Calculated properties

SnGa4Ba4Se12 (P-421c) was studied in r2SCAN, where its calculated minimum direct band gap equals 1.92 eV. Experimentally, it has a band gap of 2.16 eV (tetragonal). Pt2Al3 (P-3m1) was studied in optB88-vdW, where its mean atomic volume equals 16 Å^3/atom. Within r2SCANh, B1 strontium sulfide (remark: without LO-TO splitting) is found to have a top zone-centre optical mode of 186 cm-1. Experiment gives SrS (Fm-3m) a zone-centre TO phonon of 194 cm⁻¹ (NaCl type). lanthanum zirconate pyrochlore was studied in HSE06+D3, where its orientation-averaged shear modulus G equals 95.2 GPa, its orientation-averaged Young's modulus equals 243 GPa, its aggregate Poisson's ratio equals 0.275, its elastic tensor component C11 equals 298 GPa, its elastic tensor component C12 equals 121 GPa and its elastic tensor component C13 equals 121 GPa. Measurements on it find a shear modulus of 94.2 GPa (pyrochlore, ceramic, 298 K, fully dense value, ultrasonic pulse-echo), a Young's modulus of 238.8 GPa (pyrochlore, ceramic, 298 K, fully dense value, ultrasonic pulse-echo) and a Poisson's ratio of 0.268 (pyrochlore, 298 K, ultrasonic pulse-echo). Within revTPSS, In5RhCe (P4/mmm) is found to have a Ce spin magnetic moment m_s of 0.73 Bohr magnetons. In the lab, it shows an ordered moment of 0.8 μB (tetragonal, for Ce). Within BEEF-vdW, titanium tin carbide MAX phase is found to have a compression modulus of 134 GPa. As measured, Ti2SnC (P63/mmc) has a bulk modulus of 152 GPa (211 MAX phase, hexagonal, powder, 300 K, high-pressure synchrotron XRD in DAC). Within rev-vdW-DF2, zinc-blende InAs (F-43m) (remark: without LO-TO splitting) is found to have a top zone-centre optical mode of 203 cm-1. When it is measured, the highest zone-centre phonon is 214.8 cm⁻¹. Within r2SCAN+D4, cubic Laves phase Rh2Gd is found to have a lattice parameter along the a axis of 7.497 Å. Measurements on it find a = 7.514 Å (MgCu2 type, Gd-rich sample). Ba2YInTe5 (Cmc21) (on the r2SCAN+rVV10 structure) was studied in B3LYP, where its calculated minimum direct band gap equals 1.73 eV. Experiment gives it a band gap of 1.36 eV (powder, diffuse reflectance). body-centered tetragonal niobium dioxide (I41/a) was studied in BLYP, where its elastic tensor component C33 equals 328 GPa, its elastic tensor component C44 equals 85.8 GPa and its elastic tensor component C66 equals 57.7 GPa. As measured, it has a C33 of 388 GPa (single crystal, 293 K), a C44 of 94 GPa (low-temperature phase (distorted rutile), single crystal, low temperature) and a C66 of 57 GPa (295 K, ultrasonic velocities). Within vdW-DF3-opt2, beta-brass (ZnCu) (Pm-3m) is found to have an elastic tensor component C33 of 130 GPa, an elastic tensor component C44 of 84.2 GPa and an elastic tensor component C66 of 84.2 GPa. Measurements on it find a C44 of 82.4 GPa (bcc, single crystal, ordered). Rb3Sb2Br9 (P-3m1) was studied in HSE06, where its mean atomic volume equals 38 Å^3/atom. When it is measured, the volume is 37.89 Å³/atom (diffraction).